Calculations on InScRb₂F₆ (space group Fm3̄m, No. 225) with r²SCAN+rVV10 yield a volume of 18.9 A^3/atom.
With r²SCAN+rVV10, we obtain for BaHI (space group P6̄m2, No. 187) a volume of 29.3 A^3/atom. Measurements on BaHI (P4/nmm) find a volume of 28.73 Å³/atom (diffraction).